Compound	Symmetry	Case	lab value	Functional	Calculated bandgap [eV]
tetragonal CaPt3B	P4mm	at the lattice parameters of LaPt3B	-	HSE06	0.00
orthorhombic SrCoIn2	Cmcm	-	-	rev-vdW-DF2	0.00
orthorhombic BiInS3	Cmc21	-	BiInS3 (Pnma): band gap 1.3 eV (film, 500 nm, optical absorption)	HSE06+D3(BJ)	2.29
tetragonal ZrAu2Ga	I4/mmm	-	-	HSE06	0.00
tetragonal NaMg2AlS4	I-42m	-	-	HSE06	4.51
tetragonal ZnHg4Se2Te3	I-4m2	-	-	HISS	0.50
Ti2ZnGa3	R-3m	on the lattice of Zr2ZnGa3	-	PBEsol+DMFT	0.00
tetragonal AgZnVO4	I-4	-0.8% biaxial strain parallel to (100)	-	HISS	4.76